DFT results

- MgBi2O6 in P42/mnm: HSE06 threshold energy for strong absorption (10 per micrometer) 3.014 eV, reflectivity R(λ = 589 nm) 17.06 %, refractive index at a wavelength of 589 nm 2.390, extinction coefficient at 589 nm 0.186, refractive index at a wavelength of 193 nm 1.912, extinction coefficient at 193 nm 0.731
- CH7N7O4 in Pc: r2SCAN+D3(BJ) average volume per atom 8.9 Å³/atom; vs experiment: volume 9.59 Å³/atom (293 K, diffraction)
- SrZnO2 in R-3m, +2% biaxial strain in the (10-10) plane, other dimensions held: DSH computed E_g^dir 5.750 eV; vs experiment: SrZnO2 (Pnma): band gap 3.95 eV (nanostructure, optical absorption edge)
- Cu2NiSiSe4 in Pmn21: r2SCAN (remark: doubtful: it includes the strain energy of another functional's geometry) ΔE_f -0.32 eV/atom
- Cd3SbCl3 in Pm: r2SCAN B_0 14 GPa
- MgZrPd2 in Cmmm, +4.5% biaxial strain parallel to (100), zero out-of-plane strain: PBEsol DOS within ~0.2 eV of E_F 0.667 states/eV per atom, elastic strain energy 43.07 meV atom⁻¹, average in-plane stress (tensile positive) 8.286 GPa
- Hf4NbSe5Te5 in P3m1: PET-OMat-S (machine-learned potential) (remark: doubtful: it includes the strain energy of another functional's geometry) ΔE_f -0.97 eV/atom
- Mn2NbS4 in C2/m: PBEsol+DMFT largest local d moment surviving at long times in the paramagnet 2.720 μB, max. instantaneous d moment 3.102 μB
- Ca2Ni2O5 in P4/mmm: MACE-MPA-0 (machine-learned potential) (remark: without LO-TO splitting) highest optical phonon frequency at Γ 533 cm-1
- FeNi2B in Pnma, +1% biaxial strain in the (001) plane: LDA net magnetization 0.66 μB/atom
- Pb4CdSe2Te3 in I4mm: r2SCAN+rVV10 average volume per atom 30.9 Å³/atom
- MgSn2Bi2 in R-3m: PET-MAD-S 1.6 (machine-learned potential) lowest optical-branch frequency at the BZ center (negative for an imaginary mode) 49.34 cm-1
- In3BP4 in Imm2: r2SCAN DOS within ~0.2 eV of E_F 0.045 states/eV per atom
- La2DyAg in I4/mmm: r2SCAN ΔE_f -0.11 eV/atom
- Rh3Al3Si in R-3m: PET-OMat-S (machine-learned potential) ΔE_f -0.80 eV/atom
- MnFe2PtPd2 in C2/m: r2SCAN ΔE_f -0.30 eV/atom